Simulation summary

Crystal, Space group, System, Functional, Remark, Result, observed
chalcopyrite beryllium silicon nitride, No. 122, external pressure of 2.5 GPa, r2SCAN meta-GGA, -, volume per atom 8.3 Å³ per atom, BeSiN2 (Pna21) at ambient pressure: volume = 8.36 Å³/atom (diffraction)
ZrAuAg2, Pmm2, -, DFT (PBEsol), -, D(E) averaged from about 0.2 eV below to about 0.2 eV above EF 0.614 states/eV per atom; average vF 4.549 10⁵ m/s; shear modulus (VRH average) 34.55 GPa; modulus of elasticity (Hill average) 95.12 GPa; direction-averaged ωp 4.859 eV; direction-averaged ρλ 11.33 10⁻¹⁶ Ω m², -
Zn2SiO4, Cmmm, -, optB88-vdW, -, average electron effective mass 0.24 mₑ, -
ZnSnCl6, No. 148, -, DFT (PBEsol), -, K0 29 GPa, -
AgAuGe2Se2S4, Cm, -, rVV10, -, D(E) averaged from about 0.4 eV below to about 0.4 eV above EF 0.430 states/eV per atom; highest zone-center phonon frequency of the computed cell 383.7 cm-1, -
CoGeSi, No. 216, -, r²SCAN+rVV10, -, volume per atom 13.4 Å³ per atom, -
Sr2Zn3O5, No. 71, -, DFT-LDA, -, theoretical energy band gap 0.54 eV, -
V2Pd, No. 129, external pressure of 2 GPa, HSE12s, without LO-TO splitting, highest Γ-point phonon frequency 374 cm-1, -
TaPt8, I4/mmm, -, r²SCAN+D3(BJ)-ATM, -, theoretical energy band gap 0.00 eV, -
In5GaAl2O12, P1, -, DFT (PBEsol), -, shear modulus (VRH average) 72.44 GPa; modulus of elasticity (Hill average) 190.6 GPa; highest zone-center phonon frequency of the computed cell 690.4 cm-1; enthalpy of mixing ΔH_mix from the R-3 end members In3AlO6 and Ga3AlO6 13.43 meV per atom; Poisson's ratio from the Hill-averaged bulk and shear moduli 0.316; vL (polycrystal) 6.471 km s⁻¹, -
ZrTeSe4, No. 12, -, r²SCAN+D3(BJ), -, volume per atom 26.8 Å³ per atom, -
Hg2Zn4S5Se, No. 160, -, r²SCAN+rVV10, -, formation enthalpy -0.71 eV atom⁻¹, -